DFT results

| Compound | Symmetry | System | Method | Remark | Result | expt. |
|---|---|---|---|---|---|---|
| orthorhombic CoGeNiSi | Pmm2, No. 25 | - | PET-OMat-S (machine-learned potential) | doubtful: it relaxed to a cell whose proportions differ from the given one's by over 8% | volume per atom 12.3 Å³ per atom | - |
| trigonal Se | P3221 | -1.5% uniaxial strain along [11-20] | PBE+D3(BJ) | - | volume per atom 24.2 Å³ per atom | unstrained Se (P3121): volume = 27.26 Å³/atom (diffraction) |
| rhombohedral CdLi2P2Zn | R3m, No. 160 | -4.5% uniaxial strain along [1-100] | GGA-PBE | - | hole effective mass (harmonic mean over directions) 0.244 mₑ; strain energy 12.14 meV atom⁻¹; uniaxial normal stress (compression negative) -4.925 GPa | - |
| In3GaNAs3 | Pm | - | GGA-PBE | doubtful | Hill-averaged shear modulus G_H 30.53 GPa; Young's modulus E in the Hill approximation 78.57 GPa; ν (Hill average) 0.287; empirical Vickers hardness estimate 4.611 GPa; polycrystalline longitudinal sound velocity 4.272 km s⁻¹; transverse wave speed c_T in a polycrystalline solid 2.337 km s⁻¹ | - |